Computed values

r2SCAN meta-GGA predicts that a (001)-oriented baddeleyite titanium dioxide surface (d_slab = 5.0 Å) has an ionization potential of 7.81 eV. In experiments on TiO2 (P42/mnm), the ionisation energy is 7.36 eV (single crystal, (001) face, photoelectron spectroscopy).
HSE06 hybrid DFT gives a (111)-oriented cubic silver oxide surface (d_slab = 8.1 Å) an ionization potential of 5.76 eV.
optB88-vdW gives a (001)-oriented monoclinic zinc tungstate surface (d_slab = 7.4 Å) an ionization potential of 7.87 eV.
r2SCAN meta-GGA predicts that a (112̄0)-oriented PbHCl surface (P6₃/mmc, hexagonal) (d_slab = 7.8 Å) has an ionization potential of 4.55 eV.